rhombohedral CsLuCl2Br2 (R3m), under an applied pressure of 2 GPa / AM05 (remark: doubtful) / me*: 1.48 m_e
orthorhombic CsRb3Rh2Sb4 (Amm2) / MACE-MPA-0 (machine-learned potential) / average volume per atom: 36.5 Å³ per atom
tetragonal ScCrIr6 (P4/mmm) / HSE06 hybrid DFT (remark: doubtful: it includes the strain energy of another functional's geometry) / E_form: -0.33 eV/atom
CaCdAl4Ge2 (R-3m) / PET-OMat-S (machine-learned potential) / E_form: -0.11 eV/atom
Ti4AuZn3 (P4/mmm) / SCAN+rVV10 (remark: doubtful: it includes the strain energy of another functional's geometry) / E_form: -0.34 eV/atom
orthorhombic Zn2Ga3AlIn2 (Immm) / HSE06 hybrid DFT / average volume per atom: 19.4 Å³ per atom
triclinic C28H24N2O4S4 (P-1), under an applied pressure of 2 GPa / PET-MAD-S 1.6+D3(BJ) (machine-learned potential) (remark: without LO-TO splitting) / highest optical phonon frequency at Γ: 3235 cm⁻¹
hexagonal stannous selenide (SnSe) (P6_3mc) / r2SCAN meta-GGA / average volume per atom: 34.3 Å³ per atom; vs lab value: SnSe (Fm-3m): volume = 27.27 Å³/atom (diffraction)
rhombohedral AgNi2IO6 (R3), (0001)-plane biaxial strain: -2% / HISS (remark: not the ground state) / largest on-site spin moment: 1.798 μ_B / strain-induced change in total energy: 8.511 meV/atom / average of the two in-plane principal stresses (tension taken as positive): -6.039 GPa
L10 NiFe (P4/mmm) / PBEsol+SOC / calculated VBM–CBM gap: 0.00 eV
orthorhombic In6AsS4 (Cmcm) / HSE06 hybrid DFT (remark: doubtful: it includes the strain energy of another functional's geometry) / E_form: -0.35 eV/atom
triclinic C6H5FN2 (P-1), under an applied pressure of 4 GPa / DSH / calculated VBM–CBM gap: 5.78 eV
rhombohedral SrPdCl6 (R-3) / DFT (PBEsol) / B0: 26 GPa
rhombohedral CaCu2Al (R-3m) / PBEsol+D3(BJ) / average volume per atom: 17.9 Å³ per atom
rhombohedral AsNi2GaO6 (R3), cell parameters taken from SbNi2GaO6 / r2SCAN meta-GGA / elastic modulus C33: 224.7 GPa / elastic modulus C44: 37.01 GPa / largest on-site spin moment: 1.662 μ_B / Poisson's ratio from the Hill-averaged bulk and shear moduli: 0.325 / longitudinal wave speed cL in a polycrystal: 5.713 km/s / polycrystalline shear wave velocity: 2.908 km/s
tetragonal HfTiGe2O8 (I-4), (001)-plane biaxial strain: +0.8% / r2SCAN meta-GGA / average volume per atom: 10.0 Å³ per atom